Calculated properties

1. zabuyelite (Li2CO3) (C2/c), neutral Li vacancy, 36-atom cell: RPBE (remark: doubtful) net spin moment of the cell 0.002 μB, largest spin moment on one atom 0.090 μB
2. Ag$_{2}$PdSn (P2$_{1}$/m, monoclinic), (0 1 0) surface plane, film 4.7 angstroms in thickness: DFT (PBEsol) (remark: doubtful) density of states within about 0.2 eV of the Fermi level 0.416 states/eV per atom
3. Hf$_{2}$Ti$_{2}$NbC$_{3}$N$_{2}$ (Imm2, orthorhombic): r2SCAN+rVV10 density of states within about 0.4 eV of the Fermi level 0.297 states/eV per atom
4. Sc$_{3}$AlN$_{4}$ (R$\bar{3}$m, rhombohedral): PET-OMat-S+D3(BJ) (machine-learned potential) volume 10.5 Å³/atom
5. hexagonal indium nitride, (10$\bar{1}$0) surface plane, film 12.3 angstroms in thickness: r2SCAN meta-GGA ionization energy 5.23 eV
6. hexagonal gallium nitride, (10$\bar{1}$0) surface plane, film 5.5 angstroms in thickness: DFT (PBE) (remark: doubtful: it includes the strain energy of another functional's geometry) surface energy 1.71 J/m2
7. aluminum arsenide (AlAs), (110) film, film thickness ~14 Å: PBE+D3(BJ) calculated band gap 0.88 eV
8. Pd$_{3}$Cu$_{3}$In$_{2}$ (Pmm2, orthorhombic), substitutional Au impurity at the Cu site (Au$_\text{Cu}$) (site 3 of 3), Au doping level: 16.7%: r2SCAN meta-GGA density of states within about 0.4 eV of the Fermi level 0.306 states/eV per atom
9. Ba2SnAs2 (Cmc21): PET-MAD-S 1.6 (machine-learned potential) elastic Debye temperature 190.3 K
10. SiGe (Pmma, orthorhombic), substitutional Al impurity at the Si site (Al$_\text{Si}$), 1 out of 16: rev-vdW-DF2 (remark: doubtful: it includes the strain energy of another functional's geometry) substitution energy 0.25 eV
11. Na$_{2}$Si$_{2}$Se$_{5}$ (Cmcm, orthorhombic), neutral vacancy on the Si sublattice (V$_\text{Si}$) (site 2 of 2), periodic cell with 36 atoms: DFT (PBEsol) mean outward shift of the defect site's first shell of neighbours -0.448 Å, largest shift of a host atom 1.457 Å
12. GeSn7 (P-43m), P substituting for Ge, 1 in 4: r2SCAN meta-GGA (remark: doubtful: it includes the strain energy of another functional's geometry) substitution energy 0.34 eV
13. rutile-type manganese(II) fluoride, (0 0 1) surface plane, film 6.6 angstroms in thickness: PBEsol+U (remark: not the ground state) electron affinity 2.76 eV
14. Ru$_{2}$CoAl$_{3}$ (Cmmm, orthorhombic), neutral vacancy on the Al sublattice (V$_\text{Al}$) (14-fold site), 24-atom cell, chemical potentials of the pure elements: r2SCAN+rVV10 defect formation energy 4.71 eV
15. SrHfZnCd3Sb4 (Pm): MACE-MPA-0 (machine-learned potential) shear modulus (Hill average) 14.04 GPa, Young's modulus (Hill average) 38.21 GPa, highest zone-centre vibration of the computed cell 147.7 cm⁻¹, energy of mixing from SrHfZn4Sb4 and SrHfCd4Sb4 in the P2/m structure 0.392 meV/atom, Poisson's ratio (Hill average) 0.360, longitudinal speed of sound in a polycrystal 3.000 km/s
16. VNb$_{2}$CN$_{2}$ (P$\bar{6}$m2, hexagonal), substitutional Mo impurity at the vanadium site (Mo$_\text{V}$), 1 out of 4: r2SCAN meta-GGA density of states within about 0.4 eV of the Fermi level 0.311 states/eV per atom
17. Ga$_{2}$TeSe (R3m, rhombohedral), sheet, 1-layer slab: PBEsol+D3 (remark: doubtful) electron affinity 4.12 eV
18. Sb$_{2}$SeTe$_{2}$ (R3m, rhombohedral), substitutional Pb impurity at the Sb site (Pb$_\text{Sb}$) (next to 3 Se and 3 Te), 1 out of 14: r2SCAN+D3(BJ) calculated widest gap near the Fermi level 0.505 eV, calculated gap between filled and empty levels 0.000 eV; vs expt.: undoped Sb2SeTe2 (alloy, R-3m): band gap = 0.24 eV (300 K, infrared transmission)
19. Ti$_{2}$CN (R$\bar{3}$m, rhombohedral), (11$\bar{2}$0) surface plane, film 7.6 angstroms in thickness: DFT (PBE) mean distance to the nearest neighbour 2.061 Å, distance between the film's outermost nuclei 6.120 Å, shortest distance between two atoms 1.999 Å
20. HgZnSeTe (Pmm2), As substituting for Te, 1 in 8: DFT-LDA (remark: doubtful: it includes the strain energy of another functional's geometry) substitution energy 0.79 eV
21. silica (SiO$_{2}$) (Cc, monoclinic), (0 1 0) surface plane, film 13.1 angstroms in thickness: LAK electron affinity 4.38 eV; vs expt.: SiO2 (amorphous): electron affinity = 0.9 eV (300 K, approximate)
22. sinoite (disilicon dinitride oxide), neutral O interstitial (O$_\text{i}$), 30-atom cell, chemical potentials of the pure elements: DFT (PBEsol) defect formation energy 1.33 eV
23. niobium dioxide (NbO$_{2}$) (P6$_{3}$/mmc, hexagonal): LDA (VWN) density of states within about 0.2 eV of the Fermi level 0.691 states/eV per atom
24. HgP$_{4}$ (P2$_{1}$/c, monoclinic): r2SCAN meta-GGA lattice constant a 5.507 Å, lattice constant b 5.257 Å, lattice constant c 7.833 Å, density 4.960 g/cm³, mean distance to the nearest neighbour 2.244 Å, β of the conventional cell 106.7 °